Simulation summary

cubic Sc-Hf-Ir-Cu compound ScHfIrCu(110) surface (space group F4̄3m), 6.8 Å slab by vdW-DF-cx → mean density of states in a window of roughly ±0.2 eV centred on EF 0.629 states/eV per atom
rhombohedral Ta-Cr compound Ta₇Cr₆ (space group R3̄m) by HSE06 → calculated electronic band gap 0.00 eV
tetragonal hafnium zirconium niobium silicide (HfZrNb₂Si₂) (space group I4mm), Bi_{Si} defect (next to 4 Hf, 4 Nb and 1 Zr), 1 of 10 replaced by r²SCAN+SOC → energy of substitution 2.01 eV
tetragonal Ti-Pt-Zn compound Ti₂Pt₉Zn (space group P4/mmm), Co_{Pt} defect (site 4 of 4), 1 of 18 replaced by PBEsol → mean density of states in a window of roughly ±0.4 eV centred on EF 0.553 states/eV per atom, spin polarisation near the Fermi level -12.58 %, total spin moment ms of the cell 1.592 μ_B, largest local spin magnetic moment μ_spin 1.322 μ_B
double perovskite Cs₂NaFeCl₆ (space group Fm3̄m), neutral V_{Cl} defect, 30 atoms per supercell by r²SCAN+rVV10 → calculated maximum gap around the Fermi energy 1.286 eV, calculated E_gap (HOMO-LUMO) 0.000 eV [observed: Cs2NaFeCl6 (Fm-3m): optical gap 2.48 eV (at 90 K, by optical absorption, on a single crystal)]
triclinic Nb-Cr-Pt compound NbCrPt₁₄ (space group P1̄) by HSE06 → calculated electronic band gap 0.00 eV
LaZr2Ir2 (space group I4/mmm), neutral Ir interstitial, 25-atom cell, from the pure elements by r2SCAN → formation energy -0.29 eV
monoclinic SrTeF₆(100) surface (space group C2/m), 13.4 Å slab by r2SCAN → specific surface energy 0.15 J/m^2
orthorhombic Cu₂SiSeTe₂(010) surface (space group Cmc2₁), 7.0 Å slab by r2SCAN → avg. NN distance rNN 2.413 angstrom, extent of the slab's atomic coordinates along the surface normal 4.110 angstrom, closest atom–atom distance 2.240 angstrom
hexagonal titanium niobium molybdenum nitride (TiNbMo₂N₄) (space group P6̄m2), neutral V_{Mo} defect, 32 atoms per supercell, pure elements as reference by r2SCAN (remark: doubtful: it includes the strain energy of another functional's geometry) → formation energy 1.70 eV
orthorhombic Ti-Nb-Mo-Pb compound Ti₄Nb₄Mo₇Pb (space group Immm), two dopants in close proximity by MACE-MPA-0 (machine-learned potential) → energy of the pair relative to the two isolated defects -0.085 eV
tetragonal lanthanum ruthenium germanide (LaRuGe₃) (space group I4mm) by PBEsol+DMFT → highest long-lived on-site d-electron moment in the paramagnetic (PM) phase 0.074 μ_B, largest instantaneous d-shell magnetic moment 1.443 μ_B
tetragonal zirconium tantalum carbide (ZrTa₂C₃) (space group I4/mmm), (001) surface, 6.8 Å slab by PBEsol → specific surface energy 1.88 J/m^2
CdZn4S2Se3 (space group Imm2) by PBEsol → transverse elastic wave velocity in the polycrystal 2.300 km/s, Debye temperature from elastic constants 273.4 K
Zr2PdAl3 (space group R-3m), Ti substituting for Zr, 1 in 8 by r2SCAN → mean density of states in a window of roughly ±0.4 eV centred on EF 0.813 states/eV per atom
orthorhombic ScAsTe (space group Pnma) by MS1 (remark: doubtful: it includes the strain energy of another functional's geometry) → heat of formation -1.06 eV atom⁻¹
cubic vanadium nickel selenide (VNi₃Se₄) (space group P4̄3m), neutral Ni_{V} defect, 32 atoms per supercell by r2SCAN → mean radial displacement of the defect's first coordination shell (positive outward) -0.024 angstrom, largest displacement magnitude among host-lattice atoms 0.028 angstrom
rhombohedral Sc-Rh-Cu-Zn compound Sc₄Rh₂CuZn(101̄0) surface (space group R3̄m), 5.3 Å slab by HSE06 → calculated electronic band gap 0.00 eV
In₂Ga₆Se₇S, Te_{Se} defect (site 1 of 7) in a sheet, 1 of 14 replaced by PBEsol+D3(BJ) → conduction band minimum below the vacuum level 3.91 eV
monoclinic HfSn₃S₆Se₂ (space group Pm) by optB86b-vdW (remark: doubtful: the smearing may have much effect on the result) → calculated E_gap (HOMO-LUMO) 0.024 eV
HfSi2 (space group C2/c), In substituting for Hf, 1 in 10 by HSE06 → energy of substitution 5.12 eV
tetragonal NdRuAsO (space group P4/nmm) by PBEsol+DMFT → highest long-lived on-site d-electron moment in the paramagnetic (PM) phase 0.108 μ_B, largest instantaneous d-shell magnetic moment 1.475 μ_B, quasiparticle mass enhancement factor m*/mb 1.147
pyrite-type ZnO₂ by DD-r²SCANH → calculated electronic band gap 5.45 eV [observed: ZnO2 (Pa-3): band gap 4.6 eV (nanostructure, optical absorption)]
monoclinic Zr₃Si₂Ge (space group C2/c) by PBEsol → volume per atom 17.6 Å^3/atom
SbSeCl, Br_{Cl} defect in a sheet, 1 of 12 replaced by HISS+SOC (remark: doubtful) → conduction band minimum below the vacuum level 4.46 eV
K3BAs2 (space group C2/c), S substituting for As, 1 in 8 by HSE06 → lattice constant a 9.521 angstrom, unit-cell parameter b 9.212 angstrom, lattice constant c 9.182 angstrom, ⟨dNN⟩ at the dopant site 1.793 angstrom, relative variation of the volume per atom -1.143 %
Sc4S (space group R-3m), (10-11) surface, 11.7 Å film by HSE12s → mean density of states in a window of roughly ±0.2 eV centred on EF 0.698 states/eV per atom
SrZnC2N4 (space group P21/m), S substituting for N (site 2 of 3), 1 in 16 by Hartree-Fock → calculated maximum gap around the Fermi energy 9.640 eV, calculated E_gap (HOMO-LUMO) 9.640 eV
NaBC (space group P-6m2), Ga substituting for B, 1 in 12 by r2SCAN → lattice constant a 2.859 angstrom, lattice constant c 4.202 angstrom, mean distance between the dopant and its 3 nearest neighbours 1.890 angstrom, relative variation of the volume per atom 4.782 %
Ru2Pt2NiAl5 (space group P4/mmm) by MACE-MPA-0 (machine-learned potential) → C44 98.64 GPa, Voigt-Reuss-Hill Poisson ratio ν_VRH 0.319, longitudinal wave velocity of the polycrystalline aggregate 5.655 km/s, transverse elastic wave velocity in the polycrystal 2.917 km/s, Debye temperature from elastic constants 407.4 K
Hf2NbGa, (110) film, about 7 Å thick, with In for the outermost Ga by HSE06 → calculated electronic band gap 0.00 eV
hexagonal Mn₄AuC₂As (space group P6̄m2), neutral V_{Mn} defect (site 2 of 2), 32 atoms per supercell, pure elements as reference by PBEsol → formation energy 2.24 eV